- orthorhombic Ca2O6SnTi [Pmm2], at 4 GPa: PET-OMAD-S (machine-learned potential) volume per atom 12 Å³/atom
- tetragonal C3TaTiV [I4mm], +0.8% biaxial strain in the (001) plane: PET-OMat-S (machine-learned potential) volume per atom 10 Å³/atom
- orthorhombic BaCl2F2Sr [Imma], -1% uniaxial strain along [010]: PET-MAD-S 1.6 (machine-learned potential) volume per atom 22 Å³/atom
- 8H-carborundum, -4.5% uniaxial strain along [0001]: DFT (LDA) volume per atom 10 Å³/atom; vs measured: unstrained SiC (8-layer polytype, P63mc): volume 10.34 Å³/atom (diffraction)
- rhombohedral Bi3SbTe6 [R3m], -1% biaxial strain in the (001) plane: GFN1-xTB (tight binding) volume per atom 30 Å³/atom
- trigonal AsB3Ga3N5 [P3m1], +1.5% biaxial strain in the (0001) plane: rev-vdW-DF2 volume per atom 10 Å³/atom
- RbAsF6 [R-3], -2.4% uniaxial strain along [0001]: DFT-PBE volume per atom 18 Å³/atom
- PtNiCu2 [R-3m]: EAM (force field) volume per atom 12 Å³/atom
- LaY5O9 [Cm], +1.6% biaxial strain in the (001) plane: DFT-PBE volume per atom 15 Å³/atom
- WOS [Cmmm], -1% uniaxial strain along [100]: DFT-PBEsol volume per atom 14 Å³/atom
- BP [P63/mmc]: DFT (LDA) volume per atom 15 Å³/atom; vs measured: BP (F-43m): volume 11.77 Å³/atom (diffraction)
- CoNi7Si3Ge [Pm], -1.2% uniaxial strain along [001]: PET-OMat-S (machine-learned potential) volume per atom 11 Å³/atom
- orthorhombic NbSi6V2 [C222], at 4 GPa: MACE-MPA-0 (machine-learned potential) volume per atom 13 Å³/atom
- hexagonal HINi [P6_3/mmc]: DFT-PBEsol volume per atom 17 Å³/atom
- trigonal O8SnTi3 [P3m1]: DFT-PBEsol volume per atom 25 Å³/atom
- Hg6SeTe5 [P-3m1]: DFT-PBE volume per atom 28 Å³/atom